Ti2SrBaO6 (Fm-3m, No. 225)
functional: SevenNet-0 (machine-learned potential)
average volume per atom: 13 Å3/atom

Pb2Cs2BrCl5 (I4/mmm, No. 139)
functional: MACE-MPA-0+D3(BJ) (machine-learned potential)
average volume per atom: 38 Å3/atom

TiMgO3 (C2/m, No. 12)
functional: WC
average volume per atom: 11 Å3/atom
lab value: TiMgO3 (R-3): volume 10.25 Å³/atom (diffraction)

Sb2ScFeO6 (R3m, No. 160)
functional: PBEsol
remark: not the ground state
average volume per atom: 14 Å3/atom

spinel ZnGa2O4 (Fd-3m)
functional: PBEsol
average volume per atom: 10 Å3/atom

TiZrSrBaO6 (F-43m, No. 216)
functional: rigid-ion Morse (force field)
average volume per atom: 13 Å3/atom

Hg4Ca3Sr2Ba (Pm, No. 6)
functional: PBEsol
average volume per atom: 33 Å3/atom

W2TaTi (Cmm2, No. 35)
functional: EAM (force field)
average volume per atom: 17 Å3/atom

AlBPN (Pmc21, No. 26)
functional: PBEsol
average volume per atom: 12 Å3/atom

IrZr2 (I4/mcm, No. 140)
functional: PET-OMAD-S (machine-learned potential)
average volume per atom: 20 Å3/atom

TaZrHf2Se8 (C2/m, No. 12)
functional: PBE+D3(BJ)
average volume per atom: 23 Å3/atom

ScAlN2 (I41/amd)
functional: PET-OMat-S (machine-learned potential)
average volume per atom: 10 Å3/atom

CdSnTe2 (R-3m, No. 166)
functional: LDA
average volume per atom: 28 Å3/atom

LiNaSe (F-43m, No. 216)
functional: AM05
average volume per atom: 23 Å3/atom

Al2GaSb3 (P3m1, No. 156)
functional: PBEsol
average volume per atom: 29 Å3/atom

AlB2-type YB2
functional: PET-OMAD-S (machine-learned potential)
average volume per atom: 12 Å3/atom
lab value: volume 11.98 Å³/atom (diffraction)

OsCo5 (R32, No. 155)
functional: PET-OMat-S (machine-learned potential)
average volume per atom: 11 Å3/atom

SnGe2Te3 (Cm, No. 8)
functional: PBE
average volume per atom: 30 Å3/atom

CrPbO4 (Cmmm, No. 65)
functional: PET-OMat-S (machine-learned potential)
average volume per atom: 12 Å3/atom
lab value: CrPbO4 (P21/c): volume 14.67 Å³/atom (diffraction)

Al3CuPt (P3m1, No. 156)
functional: PBE
average volume per atom: 16 Å3/atom

AgAu (P4/mmm)
functional: EAM (force field)
average volume per atom: 17 Å3/atom

Cu2Cr6CN (Fm-3m, No. 225)
functional: r2SCAN
average volume per atom: 11 Å3/atom

cubic BiRb3
functional: PET-MAD-S 1.6 (machine-learned potential)
average volume per atom: 45 Å3/atom

PbSn3Se4 (Pm-3m, No. 221)
functional: r²SCAN+SOC
average volume per atom: 28 Å3/atom